{"formula": "2H-LiNbS2", "sg": "P63/mmc", "case": "carriers: both", "xc": "a calculation of masses (PBEsol's bands fitted to HSE06's, with spin-orbit coupling only for holes)", "minimum same-k energy spacing from the lowest conduction band to the next near the conduction band minimum in HSE06 [eV]": 0.56, "HSE06 mean hole effective mass mh* [m_e]": 0.55, "HSE06 hole effective mass along the lightest direction [m_e]": 0.52, "largest principal hole effective mass (HSE06) [m_e]": 0.60, "hole density-of-states effective mass (HSE06) [m_e]": 0.53, "assured DOS mass md* for holes from HSE06 [m_e]": 0.53}
{"formula": "rock-salt YP", "xc": "DFT (r2SCAN)", "ρph(300 K) along the best-conducting direction (r2SCAN) [μΩ-cm]": 34.50, "ratio of the largest to the smallest principal resistivity calculated with r2SCAN": 1, "r2SCAN electron-phonon resistivity at 77 K in the Ziman approximation [μΩ-cm]": 2.62, "temperature coefficient of the phonon-limited resistivity at 300 K in r2SCAN [% per K]": 0.41, "Drude relaxation time at 300 K (r2SCAN) [fs]": 49.6, "intraband plasma energy at the r2SCAN level [eV]": 1.69}
{"formula": "tetragonal Ga2Ru2LaB", "sg": "P4/mmm", "xc": "isotropic Eliashberg theory in r²SCAN", "isotropic Eliashberg Tc (r2SCAN) [K]": 0.0}
{"formula": "tetragonal AlMoNb2", "sg": "P42/mmc", "xc": "DFT (r2SCAN)", "E_f [eV per atom]": -0.24}
{"formula": "tetragonal GaCuGe2P4", "sg": "I-4", "xc": "DFT (r2SCAN)", "D_calc [g/cm3]": 4.32, "decomposition energy ΔEd (compound minus competing phases) [meV atom⁻¹]": -13, "cohesive energy (E_coh) [eV per atom]": 3.75}
{"formula": "monoclinic SnAlGaO5", "sg": "C2/m", "xc": "hybrid DFT (HSE06)", "net spin moment [μB/atom]": 0.00}
{"formula": "cubic HgKSbSe3", "sg": "P213", "xc": "DFT (r2SCAN)", "average volume per atom [Å3/atom]": 37.8}
{"formula": "CsTlO2", "sg": "C2/m", "xc": "DFT (r2SCAN)", "E_f [eV per atom]": -0.96}
{"formula": "orthorhombic Co3B", "sg": "Pnma", "xc": "DFT (r2SCAN)", "average volume per atom [Å3/atom]": 9.2, "experimental value": "volume 9.54 Å³/atom (diffraction)"}
{"formula": "orthorhombic W2NbB4", "sg": "Immm", "xc": "DFT (r2SCAN)", "solar absorptance of a flat surface [%]": 30, "plasmonic figure of merit −ε′/ε″ at 633 nm": 0.58, "633 nm reflectivity [%]": 70, "absolute reflectance anisotropy between polarizations at 633 nm [points]": 4, "second-highest principal plasma energy divided by the highest": 1}
{"formula": "tetragonal ZnKGe", "sg": "P4/nmm", "xc": "DFT (r2SCAN)", "average volume per atom [Å3/atom]": 25.2}
{"formula": "trigonal TeO2", "sg": "P3121", "xc": "DFT (r2SCAN)", "average volume per atom [Å3/atom]": 15.8, "experimental value": "TeO2 (P41212): volume 14.70 Å³/atom (diffraction)"}
{"formula": "SrSn2BrF5", "sg": "P4mm", "xc": "hybrid DFT (HSE06)", "computed direct gap Eg^dir [eV]": 3.22}
{"formula": "cubic BeTcSc2", "sg": "Fm-3m", "xc": "isotropic Eliashberg theory in r²SCAN", "isotropic Eliashberg Tc (r2SCAN) [K]": 3.6}
{"formula": "rhombohedral Si2O3", "sg": "R-3c", "xc": "DFT (r2SCAN)", "me* [m_e]": 1.37}
{"formula": "LiScIn2Cl6", "sg": "Fm-3m", "xc": "r²SCAN+rVV10 with independent particles and HSE06's gap", "high-frequency dielectric constant ε∞ in the independent-particle approximation": 4.07, "constringence": 20.6, "polarization-dependent absorption edge shift [eV]": 0.00, "optical absorption coefficient α at 589 nm [per μm]": 0.00}